Simulation summary

[r2SCAN+rVV10] C [Fmmm]: volume per atom = 9 A^3/atom [observed: volume = 8.74 Å³/atom (diffraction)]
[r2SCAN+rVV10] tetragonal Ba4InGa [P4/mmm]: volume per atom = 45 A^3/atom
[r²SCAN] LaAu9Bi2 [R-3m]: volume per atom = 21 A^3/atom
[r²SCAN] rhombohedral Cs2SrPu3O12 [R-3m]: volume per atom = 18 A^3/atom
[r2SCAN+rVV10] monoclinic C2H3KN10O3 [P21/c]: volume per atom = 11 A^3/atom [observed: volume = 11.70 Å³/atom (170 K, diffraction)]
[r²SCAN] hexagonal Zr2Ni3Ge [P63/mmc]: volume per atom = 14 A^3/atom
[r²SCAN] orthorhombic TlPaWO6 [Imma]: volume per atom = 18 A^3/atom
[r²SCAN] tetragonal Zr5Ru4Al [P4/mmm]: volume per atom = 18 A^3/atom